At the BEEF-vdW level, the As1 In2 N1 (1 1 0) surface (Pmc21, No. 26) (10.1 Å thick layer) shows an IP of 5.2 eV.
According to r2SCAN+D3(BJ)-ATM, the Ag2 Ge1 Te3 (0 1 0) surface (Cmc21, No. 36) (7.6 Å thick layer) has an electron affinity of 4.3 eV.
According to hybrid DFT (HSE06), a neutral La vacancy defect (Vac_La) in double perovskite MgLa2GeO6 (supercell size: 30 atoms) has a computed widest band gap in the vicinity of the Fermi level of 4.402 eV, a computed highest occupied to lowest unoccupied eigenvalue gap of 0.368 eV, a total magnetization of the cell of 3 Bohr magnetons and a largest local spin magnetic moment μ_spin of 0.634 Bohr magnetons.
At the LAK level, Ag1 Bi1 F4 (P4/mmm, No. 123) (remark: doubtful: it includes the strain energy of another functional's geometry) shows a ΔEf of -2.3 eV/atom.
At the DFT (LDA) level, an In-on-Ga substitution (In_Ga) (site 2 of 2) in Ga2 Mn1 S2 Se2 (P1, No. 1) (substitution level 1/10) shows a total magnetization of the cell of 25 Bohr magnetons and a largest local spin magnetic moment μ_spin of 4.354 Bohr magnetons.
At the DFT-PBEsol level, a neutral P-on-Ga antisite (P_Ga) in Ga1 O1 P1 S3 (P1, No. 1) (supercell size: 36 atoms, reference: pure elements) shows a defect formation enthalpy ΔHf of 2.7 eV.
At the hybrid DFT (HSE06) level, Co1 Na4 O4 (P-1, No. 2) (remark: not the ground state) shows an a of 5.679 Å, a length of lattice vector b of 5.684 Å and a cell parameter along the c axis of 8.628 Å.
According to DFT (LDA), a Zn-on-Mg substitution (Zn_Mg) in In1 Mg1 Zr2 (P4/mmm, No. 123) (substitution level 1/8) has a DOS near EF (about ±0.4 eV) of 0.844 states/eV per atom.
At the hybrid DFT (HSE06) level, a neutral Pt-on-Cu antisite in PtAgCuAl9 (P4mm) (48-atom cell) shows a DOS near EF (about ±0.4 eV) of 0.252 states/eV per atom.
At the TPSS level, a Sc-on-Zr substitution (Sc_Zr) in Pd1 Si1 Zr1 (Pnma, No. 62) (substitution level 1/8) (remark: doubtful: it includes the strain energy of another functional's geometry) shows a substitution energy of 0.2 eV.
At the DFT (LDA) level, ordered In0.4Ga0.6P (C2, No. 5) shows a computed widest band gap in the vicinity of the Fermi level of 1.187 eV and a computed highest occupied to lowest unoccupied eigenvalue gap of 1.187 eV. As measured, In0.4Ga0.6P (alloy, F-43m) has an optical gap of 1.85 eV (continuous film 3-3.5 nm thick on GaP(111), made by In ion implantation and annealing, optical absorption edge extrapolation).
At the vdW-DF-C09 level, Sn substituting for Hf in 1T-HfTe2 (P-3m1) (1 in 9) shows a DOS near EF (about ±0.4 eV) of 0.292 states/eV per atom.
At the HISS level, Fe2Co3PdPt (Cm) shows a net spin moment of 1.9 μ_B/atom.
At the optB86b-vdW level, L12 Ni3Fe (Pm-3m) shows a DOS near EF (about ±0.4 eV) of 0.931 states/eV per atom, a spin polarisation of the electronic states near the Fermi level of -61.31 % and a largest local spin magnetic moment μ_spin of 2.839 Bohr magnetons. Experimentally, it has an ordered moment of 2.75 μB (for Fe, neutron diffraction).
According to DFT-PBEsol, Cr1 Fe1 Mo1 (Cmmm, No. 65) has a mean Mo–neighbor distance (8 nearest neighbors) of 2.539 Å.
According to rVV10, a sheet of BiIn2SbTe6 (Pm) (1 layer) (remark: doubtful) has an IP of 5.2 eV.
According to DFT (r2SCAN), Sn2GeSiO8 (P2/m) has an effective mass of electrons of 0.26 m_e.
According to r2SCAN+rVV10, a neutral Mo vacancy defect (Vac_Mo) (site 4 of 4) in ordered MoS1.5Te0.5 (Pmm2, No. 25) (supercell size: 24 atoms) has a mean outward relaxation of the nearest neighbours around the defect of 0.035 Å and a largest host-atom relaxation distance of 0.088 Å.
At the r2SCAN+rVV10 level, a Cu-on-Al substitution (Cu_Al) (site 3 of 3) in h-TiAl2 (substitution level 1/24) shows a DOS near EF (about ±0.4 eV) of 0.471 states/eV per atom.
According to EAM (force field), Au6 Cu5 (Immm, No. 71) has a lowest zone-center optical phonon frequency (negative if imaginary) of 34.34 cm⁻¹.
According to DFT (r2SCAN), Cd substituting for Sn in Mn3Sn (P63/mmc) (1 in 6) (remark: doubtful: the cells may be in different spin or electronic states, so their differences needn't come from the stated change) has a DOS near EF (about ±0.4 eV) of 0.805 states/eV per atom, a spin polarisation of the electronic states near the Fermi level of -4.60 %, a total magnetization of the cell of 36.65 Bohr magnetons and a largest local spin magnetic moment μ_spin of 2.745 Bohr magnetons.
At the DFT (r2SCAN) level, a Pb-on-In substitution (Pb_In) (site 1 of 2) in In2 Mn1 O6 Zn1 (R3, No. 146) (substitution level 1/8) shows an a of 5.287 Å, a cell parameter along the c axis of 13.86 Å, a mean dopant–neighbour distance over the 6 closest atoms of 2.326 Å and a per-atom volume change ΔV/V0 of 0.951 %.
At the DFT (LDA) level, the Fe1 Ni4 Pt3 (0 1 0) surface (Immm, No. 71) (5.6 Å thick layer) (remark: doubtful: it includes the strain energy of another functional's geometry) shows a γ_surf of 2.9 J m⁻².
At the DFT (r2SCAN) level, Al1 Hf1 Ni1 Pd1 (P-6m2, No. 187) shows an a of 4.156 Å and a cell parameter along the c axis of 8.320 Å.